At the DFT (r2SCAN) level, ZrTi4Be5 (space group P4/mmm) shows a net spin moment of 0.00 μB/atom. At the DFT (r2SCAN) level, K<sub>2</sub>HgPdF<sub>6</sub> (space group Fm-3m, #225) shows a site magnetic moment (max.) of 1.31 Bohr magnetons, a magnetization of 0.00 T and a FM stabilisation energy against the most favourable competing order of -67.9 meV per magnetic atom. According to r2SCAN+rVV10, CsCr2F7 (space group Cmcm) has a cell volume per atom of 15.4 Å³ per atom. At the DFT (r2SCAN) level, TlCl2 (space group I41/a) shows a density ρ of 4.78 g cm⁻³, a decomposition energy (negative if stable) of -9 meV/atom and a cohesive energy per atom of 2.57 eV atom⁻¹. Experiment gives it a density of 4.64 g/cm³ (scheelite type). At the DFT (PBE) level, CsScSe<sub>2</sub> (space group R-3m, #166) shows a density ρ of 4.70 g cm⁻³ and a cohesive energy per atom of 4.09 eV atom⁻¹. At the DFT (PBE) level, FeCoAs (space group P-62m, #189) shows a density ρ of 8.50 g cm⁻³, a decomposition energy (negative if stable) of 65 meV/atom, a cohesive energy per atom of 4.43 eV atom⁻¹ and a N(E<sub>F</sub>) of 0.63 per eV per atom. According to r2SCAN+D4, GaTeCl (space group P3m1, #156) has a cell volume per atom of 30.9 Å³ per atom. In the lab, GaTeCl (Pnnm) shows a volume of 28.80 Å³/atom (diffraction). According to the learned potential PET-MAD, at its own relaxed structure and not DFT's, Rh<sub>2</sub>SiTe<sub>2</sub> (space group P-3m1, #164) has a V<sub>atom</sub> (MLIP) of 20.98 Å³ per atom, an E<sub>f</sub> (MLIP) of -0.483 eV atom⁻¹ and an energy relative to competing phases (MLIP) of 133 meV/atom. At the DFT (PBE) level, zinc carbodiimide (space group I-42d, #122) shows a cell volume per atom of 13.7 Å³ per atom. In the lab, it shows a volume of 13.16 Å³/atom (293 K, diffraction). At the r2SCAN0 level, strontium magnesium tetrafluoride (space group Cmc2<sub>1</sub>, #36) shows a net spin moment of 0.00 μB/atom. At the hybrid DFT (HSE06) level, Sr2GaSbO6 (space group I4/m) shows a calculated band gap of 3.24 eV. Experiment gives it a band gap of 3.83 eV (B-site ordered tetragonal double perovskite, powder, 300 K, diffuse reflectance). According to DFT (r2SCAN), YCo<sub>2</sub>Ga<sub>5</sub> (space group P4/mmm, #123) has a net spin moment of 0.00 μB/atom. At the DFT (r2SCAN) level, Cs<sub>2</sub>CuO<sub>3</sub> (space group C2/c, #15) shows a net spin moment of 0.50 μB/atom. According to DFT (PBE), dilithium chromate (space group Pmn2<sub>1</sub>, #31) has a density ρ of 2.33 g cm⁻³, a decomposition energy (negative if stable) of 17 meV/atom and a cohesive energy per atom of 4.89 eV atom⁻¹. Experiment gives Li2CrO4 (phenacite structure, R-3) a density of 2.426 g/cm³. At the HSE06+D3 level, SrBiO2Cl (space group Cmcm) shows a net spin moment of 0.00 μB/atom. At the DFT (PBE) level, Ba<sub>6</sub>Fe<sub>3</sub>Ge<sub>5</sub>Te<sub>5</sub> (space group R-3m, #166) shows a density ρ of 5.37 g cm⁻³, a decomposition energy (negative if stable) of 25 meV/atom, a cohesive energy per atom of 4.05 eV atom⁻¹ and a N(E<sub>F</sub>) of 0.29 per eV per atom. At the r2SCANh level, NaLaS2 (space group I41/amd) shows a net spin moment of 0.00 μB/atom. According to DFT (PBE), LiEuAs (space group P-62m) has a cell volume per atom of 22.5 Å³ per atom. According to DFT (r2SCAN), Ba6Pa2O11 (space group P1) (no spin) has a formation energy of -3.28 eV atom⁻¹. At the r2SCAN+rVV10 level, K<sub>2</sub>TiBrCl<sub>5</sub> (space group I4mm, #107) shows a formation energy of -2.07 eV atom⁻¹. According to the RPA on formation and cohesion (on PBEsol's orbitals), Ba<sub>2</sub>SrY<sub>4</sub>O<sub>9</sub> (space group R3, #146) has a random-phase-approximation (RPA) formation energy of -3.48 eV atom⁻¹ and a RPA cohesive energy of 6.16 eV atom⁻¹. At the DFT (r2SCAN) level, Ba<sub>3</sub>Ho<sub>4</sub>O<sub>9</sub> (space group R3, #146) (remark: 4f moments left out) shows a net spin moment of 0.00 μB/atom. According to DFT (PBE), PrScGe (space group I4/mmm, #139) has a formation energy of -0.71 eV atom⁻¹. At the r2SCAN+rVV10 level, NaMn<sub>2</sub>CoPH<sub>5</sub> (space group I4mm, #107) shows a site magnetic moment (max.) of 3.59 Bohr magnetons, a magnetization of 0.00 T and a FM stabilisation energy against the most favourable competing order of -289 meV per magnetic atom.